{"compound": "GeO₃Zn", "space_group": "C2/m, No. 12", "method": "HSE06@PBE", "computed energy band gap [eV]": 3.37}
{"compound": "CoCu₂(100) surface", "space_group": "I4/mmm, No. 139", "system": "3.7 Å film", "method": "DFT (PBEsol)", "computed energy band gap [eV]": 0.00}
{"compound": "orthorhombic tridymite (O₂Si)", "space_group": "C222₁, No. 20", "method": "HSE06@PBE", "computed energy band gap [eV]": 7.36, "expt.": "O2Si (amorphous, fused silica): band gap 9.0 eV (298 K)"}
{"compound": "NaAgLi2H8N4", "space_group": "C2", "method": "DFT (r2SCAN)", "computed energy band gap [eV]": 2.64}
{"compound": "HfPtS4", "space_group": "P2/m", "system": "sheet, 2 layers", "method": "optB88-vdW", "remark": "doubtful: the cells may differ in a second way, such as a distortion that only some of them made, so their differences needn't come from the stated change", "computed energy band gap [eV]": 0.94}
{"compound": "ordered In₀.₈Al₀.₂P₀.₈As₀.₂(112̄0) surface", "space_group": "R3m, No. 160", "system": "6.2 Å film", "method": "MS2", "computed energy band gap [eV]": 0.72}
{"compound": "ordered GeS₀.₂₅Se₀.₂₅Te₀.₅(010) surface", "space_group": "Cm, No. 8", "system": "6.0 Å film", "method": "HSE06@PBE", "computed energy band gap [eV]": 1.03}
{"compound": "MgCdZnTe3", "space_group": "P63mc", "system": "(10-10) surface, 7.7 Å film", "method": "DFT (PBEsol)", "computed energy band gap [eV]": 1.66}
{"compound": "SSe₅Sn₃", "space_group": "P31m, No. 157", "system": "two-dimensional (2D) nanosheet, 2 layers", "method": "r²SCAN+D3(BJ)", "computed energy band gap [eV]": 1.13, "expt.": "bulk SSe5Sn3 (alloy, P-3m1): optical gap 1.41 eV (300 K, piezoreflectance)"}
{"compound": "ordered Mg₀.₇₅Zn₀.₂₅O(010) surface", "space_group": "C2/m, No. 12", "system": "4.5 Å film", "method": "HSE06@PBE", "computed energy band gap [eV]": 2.33}
{"compound": "MoSTe", "space_group": "R3m, No. 160", "system": "two-dimensional (2D) nanosheet, 2 layers", "method": "PBE+D3(BJ)", "remark": "doubtful: the gap is so narrow that the bands may be crossed or inverted", "computed energy band gap [eV]": 0.08}
{"compound": "AlO₃Sc", "space_group": "R32, No. 155", "method": "GW (G0W0 from PBE)", "computed energy band gap [eV]": 7.03}
{"compound": "monoclinic Ga₂O₃(100) surface", "system": "17.9 Å film", "method": "HSE06@PBE", "computed energy band gap [eV]": 4.01, "expt.": "bulk Ga2O3 (β, C2/m): optical gap 4.7 eV (single crystal, (100) face, UV transmission)"}
{"compound": "Cs2Al2As2O7", "space_group": "Imm2", "method": "PBEsol+D3(BJ)", "computed energy band gap [eV]": 3.60}
{"compound": "zinc-blende SeZn", "method": "AM05", "computed energy band gap [eV]": 1.39, "expt.": "band gap 2.7 eV (bulk)"}
{"compound": "O₃PbS(010) surface", "space_group": "P2₁/m, No. 11", "system": "10.8 Å film", "method": "HSE06@PBE", "computed energy band gap [eV]": 4.16}
{"compound": "HfO₄Si(110) surface", "space_group": "I4₁/amd, No. 141", "system": "9.2 Å film", "method": "DFT (PBEsol)", "computed energy band gap [eV]": 4.56, "expt.": "bulk HfO4Si (amorphous): band gap 6.0 eV"}
{"compound": "ordered Sn₀.₂₅Si₀.₂₅Ge₀.₅(100) surface", "space_group": "Pmn2₁, No. 31", "system": "4.1 Å film, hydrogen-capped", "method": "DFT (PBEsol)", "computed energy band gap [eV]": 1.83}
{"compound": "ordered In₀.₂Ga₀.₈P(112̄0) surface", "space_group": "R3m, No. 160", "system": "7.8 Å film", "method": "DFT (PBEsol)", "computed energy band gap [eV]": 1.17}
{"compound": "GeN₂OSi(001) surface", "space_group": "P2₁, No. 4", "system": "9.6 Å film", "method": "DFT (r2SCAN)", "computed energy band gap [eV]": 3.19}
{"compound": "Ta₂W", "space_group": "Fmmm, No. 69", "method": "DFT (LDA)", "computed energy band gap [eV]": 0.00}
{"compound": "rhombohedral In₂O₃", "method": "TPSS", "computed energy band gap [eV]": 1.26, "expt.": "band gap 3.0 eV (corundum type, approximate)"}
{"compound": "CuAu-I Al₀.₅Ga₀.₅As", "method": "HSEsol", "computed energy band gap [eV]": 1.62}
{"compound": "In4AlGaP3As3", "space_group": "Cm", "method": "HSE03", "computed energy band gap [eV]": 0.70}
{"compound": "corundum-type Lu₂S₃(0001) surface", "system": "12.0 Å film", "method": "HSE06@PBE", "computed energy band gap [eV]": 3.30, "expt.": "bulk Lu2S3 (corundum, R-3c): band gap 3.18 eV"}
{"compound": "O₂Zr", "system": "(001)-oriented slab, about 14 Å thick", "method": "HSE06@PBE", "computed energy band gap [eV]": 5.04}
{"compound": "TiTa3C3", "space_group": "R3m", "system": "(11-20) surface, 7.7 Å film", "method": "DFT (PBE)", "computed energy band gap [eV]": 0.00}
{"compound": "BN", "space_group": "Fmm2", "system": "sheet, 2 layers", "method": "HSE06@PBE", "computed energy band gap [eV]": 5.40, "expt.": "BN (hexagonal, P63/mmc): band gap 5.9 eV (monolayer, 298 K, approximate value)"}
{"compound": "Sn2SSe", "space_group": "Pmn21", "system": "(100) surface, 6.2 Å film", "method": "DFT (PBEsol)", "computed energy band gap [eV]": 0.78}
{"compound": "t-HfO₂(100) surface", "system": "7.1 Å film", "method": "HSE03", "computed energy band gap [eV]": 5.07, "expt.": "bulk HfO2 (amorphous): band gap 5.7 eV (electron energy loss spectroscopy)"}
{"compound": "Ta2C", "system": "(10-10) film, about 8 Å thick, with W for the outermost Ta", "method": "DFT (PBE)", "computed energy band gap [eV]": 0.00}
{"compound": "SSeSn", "space_group": "C2/m, No. 12", "system": "two-dimensional (2D) nanosheet, 1 layer", "method": "hybrid DFT (HSE06)", "computed energy band gap [eV]": 1.54, "expt.": "SSeSn (alloy, P-3m1): band gap 1.59 eV (nanostructure, diffuse reflectance)"}